We ran GGA-PBE on W4CoAl7 [Imm2, #44] (on the lattice of Ti4CoAl7) and found that its average nearest-neighbor distance ⟨dNN⟩ is 2.687 Å and its mean W-site bond distance (CN = 12) is 2.795 Å. We ran MACE-MPA-0 (machine-learned potential) on TiSi [Cmmm] (remark: without LO-TO splitting) and found that its maximum zone-center phonon frequency (no LO-TO splitting) is 376 cm⁻¹. We ran rev-vdW-DF2 on GeSc2SeTe3 [R3m] and found that its E_f is -0.42 eV atom⁻¹. When Ga2AlN3 [I-4m2] is calculated with LDA, the C33 is 284.8 GPa and the C44 is 164.8 GPa. We ran rSCAN on ellisite (Tl3AsS3) [R3m, #160] and found that its volume is 27.6 Å³ per atom. Measurements on Tl3AsS3 (R3m) find a volume of 26.41 Å³/atom (diffraction). When SnGe2Se3 [I4/mmm, #139] is calculated with GGA-PBE, the D_calc is 5.656 g/cc, the average nearest-neighbor distance ⟨dNN⟩ is 2.788 Å, the a is 4.107 Å, the cell parameter along the c axis is 17.44 Å and the mean Se-site bond distance (CN = 6) is 2.905 Å. When HfGeO4 [C2/m, #12] (on the lattice of HfTiO4) is calculated with GGA-PBEsol, the low-frequency dielectric constant is 16.2. We ran GGA-PBE on a 2D sheet of HfTiSe2Te2 (+1% uniaxial strain along a shortest lattice vector) and found that its computed Eg is 0.00 eV.